First-principles data

HSE12 gives rock-salt CaO (Fm-3m) (-1.2% biaxial strain in the (110) plane) a V/N of 14 A^3/atom. In experiments on unstrained CaO (Fm-3m), the volume is 13.97 Å³/atom (293 K, diffraction).
DFT (PBEsol) gives Al5 Ni4 Ti1 (P4/mmm, No. 123) a formation energy per atom of -0.6 eV per atom.
PBEsol+SOC predicts that H4CrO2I2 (Pmna) (at 2.5 GPa) has a calculated electronic band gap of 0.4 eV.
DFT (r2SCAN) predicts that Nb4W2Si3Ge (Amm2) has an electronic DOS in a window of about ±0.4 eV centered on the Fermi energy of 0.554 states/eV per atom.
vdW-DF-cx predicts that Ca2Bi2O7 (C2/m) has a me* of 0.41 m_e.
DFT (r2SCAN) gives Al2 Co6 Mg3 Si1 (Immm, No. 71) (at 3 GPa) a longest center-to-vertex distance in the Mg coordination polyhedron of 2.852 angstrom and a ΔV/V0 of -1.769 %.
PET-OMat-S+D3(BJ) (machine-learned potential) predicts that C2N2 (Pbca) (+2% biaxial strain in the (001) plane) has an E_strain of 0.594 meV atom⁻¹ and an avg. in-plane stress (+ = tension) of 0.212 GPa.
MACE-MPA-0 (machine-learned potential) predicts that Ge1 Mg1 O6 Sc2 (R3, No. 146) (on the lattice of MgSc2HfO6) has an elastic stiffness coefficient c44 of 59.18 GPa, a Voigt-Reuss-Hill Poisson ratio ν_VRH of 0.231, a longitudinal wave speed cL in a polycrystal of 7.020 km/s, a polycrystalline transverse sound velocity of 4.153 km/s and a Debye characteristic temperature from elastic data of 600.5 K.
hybrid DFT (HSE06) gives C2 Ge5 Sn1 (Pmm2, No. 25) an electronic DOS in a window of about ±0.2 eV centered on the Fermi energy of 0.019 states/eV per atom.
MS2 gives Ca1 Fe1 P2 Rh1 (F222, No. 22) (I-4m2 order) an electronic DOS in a window of about ±0.4 eV centered on the Fermi energy of 0.348 states/eV per atom.
SevenNet-0 (machine-learned potential) gives C6 Nb3 Ti2 W1 (C2/m, No. 12) a modulus of rigidity (Hill average) of 105.6 GPa, a VRH Young's modulus of 281.7 GPa, a Voigt-Reuss-Hill Poisson ratio ν_VRH of 0.334, a longitudinal wave speed cL in a polycrystal of 7.265 km/s, a polycrystalline transverse sound velocity of 3.625 km/s and a Debye characteristic temperature from elastic data of 546.8 K.
r2SCAN+rVV10 gives Ir1 Ni1 Pd2 Si4 (Pm, No. 6) an electronic DOS in a window of about ±0.4 eV centered on the Fermi energy of 0.232 states/eV per atom.
optPBE-vdW gives Co4 Ga3 Ge1 (R3, No. 146) a net spin moment of 0.2 Bohr magnetons per atom.
rVV10 predicts that As1 S2 Sb2 (C2/m, No. 12) (+0.75% biaxial strain in the (001) plane) has an E_strain of 0.589 meV atom⁻¹ and an avg. in-plane stress (+ = tension) of 0.486 GPa.
hybrid DFT (HSE06) predicts that Al2 Ga2 N7 Sc3 (R3m, No. 160) has a V/N of 10 A^3/atom.
MACE-MPA-0 (machine-learned potential) predicts that CaLaNi4Ge4 (P4/mmm) has an elastic stiffness coefficient c44 of 43.07 GPa, a Voigt-Reuss-Hill Poisson ratio ν_VRH of 0.298, a longitudinal wave speed cL in a polycrystal of 4.597 km/s, a polycrystalline transverse sound velocity of 2.464 km/s and a Debye characteristic temperature from elastic data of 317.4 K.